Simulation summary

Sc₅FeAg₄ (P4/mmm, no. 123) by SCAN (remark: doubtful: it includes the strain energy of another functional's geometry) -> heat of formation -0.30 eV per atom
C8H8OSe2 (P-1) by PBEsol+D3(BJ) (remark: doubtful: it includes the strain energy of another functional's geometry) -> heat of formation -0.08 eV per atom
BaCaNH (P6₃mc, no. 186) by DFT (LDA) -> calculated minimum direct band gap 1.813 eV
K2AcBiS4 (P2/m), on the lattice of K2AcBiSe4 by DFT-r2SCAN -> calculated bandgap energy 2.11 eV
LuAgS₂ (I4₁md, no. 109) by DFT-r2SCAN (remark: without LO-TO splitting) -> highest Γ-point phonon frequency 296 cm⁻¹
FeNi₆ (R3̄m, no. 166) by DFT-PBEsol -> atomic volume 10.5 Å³/atom
hedenbergite (CaFeSi₂O₆), AFM, alternating (001) planes by LAK -> calculated bandgap energy 1.26 eV
LiAgIn₂Se₄ (Ama2, no. 40) by SevenNet-0 (machine-learned potential) -> polycrystalline shear modulus in the Voigt-Reuss-Hill approximation 9.58 GPa, Hill Young's modulus EH 26.13 GPa, ω_max(Γ) of the simulation cell 327.9 cm⁻¹, configurational energy (I4̄ ordering taken as zero) 33.80 meV atom⁻¹, isotropic Poisson ratio (VRH) 0.364, polycrystalline longitudinal elastic wave velocity vl 3.034 km s⁻¹
BaCu2Se2 (Pnma), -1.2% biaxial strain in the (001) plane by DFT-HSE06 -> calculated bandgap energy 1.73 eV [experiment: unstrained BaCu2Se2 (Pnma): band gap = 1.8 eV (powder, 295 K, diffuse reflectance)]
LiPO₂ (P2₁/m, no. 11) by HSE06+D3 -> calculated density 2.496 g/cm³, mean distance to the closest neighbouring atom 1.659 Å, unit-cell parameter a 4.885 Å, lattice parameter b 2.668 Å, cell length c 7.222 Å, cell angle beta (conventional cell) 98.80 deg
Ba₂PdNiSb₂ (P6̄m2, no. 187) by rev-vdW-DF2 -> total magnetic moment per atom 0.04 μ_B/atom
ScIn₃S₆ (R32, no. 155), R32 ordered phase, 50% dissimilar pairs by DFT-HSE06 -> calculated density 4.410 g/cm³, mean distance to the closest neighbouring atom 2.555 Å, unit-cell parameter a 6.561 Å, cell length c 35.26 Å